* Ru2PtNiSi4 (Pm): r²SCAN average distance from the Ru site to its 10 nearest neighbors 2.620 Å
* cubic KAgO (F4̄3m): WC lowest q = 0 optical phonon frequency ν_opt (minus sign if imaginary) 107.2 cm-1
* Hg2SSe (P3m1): GGA-PBEsol unit-cell edge length a 4.243 Å, lattice parameter c 6.947 Å, density ρ 7.855 g/cm3, average nearest-neighbour interatomic distance 2.573 Å
* orthorhombic Fe₂PtNi (Pmmm): SevenNet-0 (machine-learned potential) compression modulus 131 GPa
* SnI₂, two-dimensional crystal: GGA-PBE EA 3.7 eV
* CuBr, sheet: PBEsol+D3 average in-plane Young's modulus Y2D 20.31 N/m
* cubic Ag₂Se (Pn3̄m), at 1 GPa: PBE0@PBE calculated Eg^dir 3.391 eV; vs measured: Ag2Se (P212121) at ambient pressure: band gap 0.15 eV
* Ba2Ta2O7 (Imma): GGA-PBE calculated Eg^dir 3.201 eV
* monoclinic Pt₄GeSi₃ (Pm): LDA DOS within ~0.2 eV of EF 0.230 states/eV per atom
* monoclinic ScInSi₂O₇ (C2): SevenNet-l3i5 (machine-learned potential) lowest q = 0 optical phonon frequency ν_opt (minus sign if imaginary) 120.8 cm-1
* hexagonal Zr₄AlInN₂ (P6̄m2): r²SCAN calculated band gap 0.0 eV
* hexagonal Nb₂AsP (P6̄m2): r²SCAN E_f -0.9 eV per atom
* WPtSi (Cmcm): LDA E_f 0.0 eV per atom
* monoclinic CuAlI₃Br (Cm): PBE+D3(BJ) atomic volume 29 A^3/atom
* rhombohedral SrHfO₃ (R3m), at 10 GPa: GW (G0W0 from PBE) calculated Eg^dir 5.770 eV; vs measured: SrHfO3 (Pnma): band gap 6.1 eV (film, spectroscopic ellipsometry)
* Hf2Zr3In (P-6m2): PET-OMat-S (machine-learned potential) lowest q = 0 optical phonon frequency ν_opt (minus sign if imaginary) 40.43 cm-1
* ZnMn2Te4 (Fd-3m), +1.6% biaxial strain in the (110) plane: GGA-PBE density ρ 5.900 g/cm3, average nearest-neighbour interatomic distance 2.713 Å, minimum first-shell distance around Mn 2.781 Å, maximum first-shell Mn–neighbour separation r_max 2.804 Å, out-of-plane strain ε⊥ for the (110) orientation -1.449 %
* orthorhombic In₂GaAl₄P₇ (Imm2), +1% biaxial strain in the (001) plane, other dimensions held: GGA-PBE average nearest-neighbour interatomic distance 2.422 Å, minimum first-shell distance around In 2.550 Å, maximum first-shell In–neighbour separation r_max 2.581 Å
* tetragonal Au₂Cu₂InAg (I4mm): GGA-PBE DOS within ~0.2 eV of EF 0.341 states/eV per atom
* monoclinic SnWO₅ (Pm), +1.5% biaxial strain in the (010) plane: GGA-PBE electron effective mass 0.41 mₑ
* Bi₂TeI₂, two-dimensional crystal: PBE+D3 E_vac − EF 4.5 eV
* antiperovskite Ca₃PbO (Pm3̄m): GGA-PBEsol compression modulus 57 GPa
* tetragonal CdIn₂S₄ (I4̄): vdW-DF-cx atomic volume 25 A^3/atom; vs measured: CdIn2S4 (Fd-3m): volume 22.48 Å³/atom (diffraction)
* monoclinic PdNi₃Si₄ (Pm): GGA-PBEsol (remark: doubtful: it includes the strain energy of another functional's geometry) E_f -0.6 eV per atom